Calculations on UBrClF in R3m with r2SCAN+rVV10 yield a mean atomic volume of 24.8 Å³/atom. With DFT (r2SCAN), we obtain for IrRhFe in I4mm a mean atomic volume of 13.4 Å³/atom. Calculations on UPbBr6 in C2/c with r2SCAN+rVV10 yield a mean atomic volume of 36.9 Å³/atom. Calculations on TlFr3O2 in P21/m with r2SCAN+rVV10 yield a mean atomic volume of 33.1 Å³/atom. With DFT (r2SCAN), we obtain for Ag6Au5Zn in C2/m a mean atomic volume of 17.1 Å³/atom. With r2SCAN+U, we obtain for NpPaO4 in R-3m a mean atomic volume of 13.8 Å³/atom. With r2SCAN+rVV10, we obtain for GaCr2Te4 in Fd-3m a mean atomic volume of 27.0 Å³/atom. With DFT (r2SCAN), we obtain for Sr5Ti2N6 in P-1 a mean atomic volume of 17.5 Å³/atom. Calculations on AgZn4 in Immm with DFT (r2SCAN) yield a mean atomic volume of 14.8 Å³/atom. With DFT (r2SCAN), we obtain for AuPdMnMg in F-43m a mean atomic volume of 16.1 Å³/atom. With DFT (r2SCAN), we obtain for AlPd3Mn2 in P2/m a mean atomic volume of 14.6 Å³/atom. Calculations on Bi2CuSe4O12 in P21/c with r2SCAN+U yield a mean atomic volume of 15.6 Å³/atom. With r2SCAN+rVV10, we obtain for CuFrCl6 in P-1 a mean atomic volume of 29.7 Å³/atom. Calculations on Mo5V4Ta in P4/mmm with DFT (r2SCAN) yield a mean atomic volume of 14.8 Å³/atom. With DFT (r2SCAN), we obtain for RuHoB4 in Pbam a mean atomic volume of 10.0 Å³/atom. Calculations on Ga2ZnRh4Cr in P4/mmm with DFT (r2SCAN) yield a mean atomic volume of 13.4 Å³/atom. Calculations on Cr2Ir3B5 in Imm2 with DFT (r2SCAN) yield a mean atomic volume of 10.0 Å³/atom. Calculations on Zn2As2O7 in C2/c with DFT (r2SCAN) yield a mean atomic volume of 12.4 Å³/atom. Calculations on Au2LaBaSb2 in P63/mmc with r2SCAN+rVV10 yield a mean atomic volume of 28.7 Å³/atom. Calculations on Pt3NiTl2Se6 in P-3m1 with DFT (r2SCAN) yield a mean atomic volume of 22.9 Å³/atom. Calculations on cubic perovskite PbBaO3 with DFT (r2SCAN) yield a mean atomic volume of 15.8 Å³/atom. When PbBaO3 (C2/m) is measured, the volume is 15.47 Å³/atom (diffraction). With DFT (r2SCAN), we obtain for OsBaH9 in P63/mmc a mean atomic volume of 10.0 Å³/atom. With DFT (r2SCAN), we obtain for WFe2Ir in I-4m2 a mean atomic volume of 13.3 Å³/atom. Calculations on Al4PdIrNi2 in R-3m with DFT (r2SCAN) yield a mean atomic volume of 12.9 Å³/atom.